DFT results

Task: estimate the HSE06+D3 result for α-Fe₂O₃ (R3̄c, rhombohedral).
Answer: volume 9.9 Å^3/atom
When it is measured, the volume is 10.06 Å³/atom (diffraction).

Q: What does r2SCAN-L give for Heusler Ni₂TaAl?
A: The a-axis length is 5.959 Å.
In the lab, it shows a = 5.949 Å (Cu2MnAl type).

Q: What does AM05 give for huebnerite MnWO₄?
A: The isotropic shear modulus is 57.3 GPa, the Young's modulus (isotropic average) is 150 GPa, the polycrystalline Poisson's ratio ν is 0.305, the second-order elastic constant C11 is 187 GPa, the second-order elastic constant C12 is 81.2 GPa and the second-order elastic constant C13 is 98.8 GPa.

Task: estimate the G0W0 and the Wannier-Mott model, for the lowest exciton, which may be dark or indirect result for filled skutterudite CeFe4P12 (Im-3) (on the r2SCAN structure) (remark: estimated for the indirect exciton, with the direct one at 0.95 eV, and with the binding by the Wannier–Mott model).
Answer: computed opt. band gap 0.73 eV
As measured, CeFe4P12 (Im-3) has a band gap of 0.1 eV (filled skutterudite, NMR).

Q: What does LAK give for orthorhombic ZnSiN₂?
A: The a-axis length is 5.265 Å, the cell length b is 6.309 Å and the lattice parameter c is 5.051 Å.
Experiment gives ZnSiN2 (Pna21) a = 5.246, b = 6.28, c = 5.022 Å (powder XRD, on the paper's own axes).

Q: What does r2SCAN give for dhcp La (P63/mmc)?
A: The isotropic shear modulus is 12.1 GPa, the Young's modulus (isotropic average) is 30.9 GPa, the polycrystalline Poisson's ratio ν is 0.274, the second-order elastic constant C11 is 40.0 GPa, the second-order elastic constant C12 is 18.1 GPa and the second-order elastic constant C13 is 10.8 GPa.
Experimentally, it has a shear modulus of 14.9 GPa (dhcp), a Young's modulus of 38 GPa (dhcp) and a Poisson's ratio of 0.28 (dhcp, 300 K).

Task: estimate the HSE06, corrected for spin-orbit coupling result for Cs₂Hg₆S₇ (P4₂nm, tetragonal).
Answer: computed band gap 1.40 eV
When Cs2Hg6S7 (P42nm) is measured, the band gap is 1.63 eV (tetragonal).

Task: estimate the RPBE result for helvite (Be₃Mn₄Si₃O₁₂S).
Answer: a-axis length 8.395 Å
In experiments on Be3Mn4Si3O12S (P-43n), a = 8.29 Å (helvite).

Q: What does vdW-DF-cx give for Cr (Im3̄m, cubic)?
A: The volume is 11.3 Å^3/atom.
In the lab, it shows a volume of 11.99 Å³/atom (diffraction).

Task: estimate the AM05 result for Fe₃P (I4̄, tetragonal).
Answer: μ_spin(Fe) 2.04 Bohr magnetons
In experiments on it, the ordered moment is 1.84 μB (Fe3P type, for Fe, Fe(II) site, neutron diffraction).

Q: What does HSE06+D3 give for NaClO₃ (P2₁3, cubic) (remark: of the electrons alone, at long wavelengths)?
A: The index of refraction is 1.50 and the optical anisotropy Δn is 0.000.
Experimentally, it has a refractive index of 1.515.

Q: What does rev-vdW-DF2 give for B2 NiAl (Pm3̄m, cubic)?
A: The formation energy per atom is -0.67 eV atom⁻¹.
Experiment gives NiAl (Pm-3m) a formation enthalpy of -117.6 kJ/mol, or -0.60927 eV/atom (298 K, solid alloy from solid Ni and Al).

Q: What does QSGW give for layered LiCoO₂ (R3̄m, rhombohedral) (geometry: r2SCAN+U)?
A: The computed band gap is 4.53 eV.

Q: What does RPBE give for K₂Hg(CN)₄ (Fd3̄m, cubic)?
A: The a-axis length is 13.333 Å.
When K2Hg(CN)4 (Fd-3m) is measured, a = 12.76 Å (spinel).

Q: What does vdW-DF-cx give for L12 Fe₃Pt?
A: The formation energy per atom is -0.05 eV atom⁻¹.

Task: estimate the PET-OMat (a learned potential that was trained on PBE), at its own relaxed structure and not DFT's result for Heusler Ni₂VGa.
Answer: volume 12.1 Å^3/atom
In experiments on Ni2VGa (Fm-3m), the volume is 12.23 Å³/atom (diffraction).